Computed values

| Compound | Space group | Case | Functional | Volume [Å³ per atom] | experimental value |
|---|---|---|---|---|---|
| Ag5Sn2 | C2/c | - | r²SCAN | 19.4 | - |
| MoO36Zn35 | Cm | - | r²SCAN | 11.9 | - |
| Bi8Lu7O32Sc | I222 | - | B3LYP | 12.9 | - |
| CaPdF4 | I4/mcm | - | r²SCAN | 13.4 | - |
| Ba7Sr8VO16 | R-3m | - | r²SCAN0 | 18.2 | - |
| Y3NiZn3Ge2 | P-62m | - | r²SCAN | 18.9 | - |
| Sc3Cu | Pnma | - | r²SCAN+rVV10 | 20.7 | - |
| Ca16Ge15NO48 | P-1 | - | r²SCANh | 10.2 | - |
| FeGa | P4/mmm | - | r²SCAN+rVV10 | 12.7 | FeGa (R-3m): volume 13.33 Å³/atom (diffraction) |
| CoP3 skutterudite | - | - | r²SCAN+rVV10 | 14.1 | volume 14.33 Å³/atom (diffraction) |
| Zr2Zn3Ga3 | Pmmm | - | r²SCAN | 16.4 | - |
| AlCuSe4Si | I-4 | - | HSE06 | 23.6 | - |
| AgCuGeTe4Zn | I-4 | - | r²SCAN+rVV10 | 28.3 | - |
| TlAgZn2S4 | I-42m | - | r²SCAN | 22.4 | - |
| NpO6Ti2 | C2/m | - | r²SCAN+U | 12.4 | - |
| Sc8Te3 | C2/m | - | r²SCAN+rVV10 | 23.8 | - |
| Ba2Ni2Rh | R-3m | - | r²SCAN | 29.4 | - |
| Al7O24RhY8 | P-1 | - | r²SCAN0 | 10.2 | - |
| La2Sn2O7 | P21/c | - | r²SCAN+rVV10 | 14.7 | - |
| BiAu8O4(AsO4)7 | C2 | - | r²SCAN | 15.8 | - |
| ErN2Nb | R-3m | - | r²SCAN | 12.0 | - |
| FeMg14O32Si8Sn | P-1 | - | r²SCAN+U | 10.7 | - |
| Ni16Sn15WO48 | R3 | - | r²SCAN+U | 11.1 | - |
| FeGaMn4 | Cm | - | r²SCAN | 13.5 | - |
| Nb5Al3C | P63/mcm | - | r²SCAN | 15.7 | - |
| Ca3AsN | Pm-3m | - | r²SCAN+rVV10 | 21.1 | Ca3AsN (Pnma): volume 21.45 Å³/atom (diffraction) |
| PbBi2Te4 | R-3m | - | HSE06+D3 | 32.5 | - |
| IrSiY | P213 | - | r²SCAN | 20.0 | - |
| Sc2Se3 | Fddd | NM calculation | r²SCAN+rVV10 | 23.8 | - |
| Al47MgSc16 | I4/mmm | - | r²SCAN | 17.1 | - |
| stannite Cu2ZnGeSe4 | I-42m | - | r²SCAN+rVV10 | 21.5 | volume 21.73 Å³/atom (diffraction) |
| Bi15Mg32O72Sb | P3 | - | r²SCAN | 11.4 | - |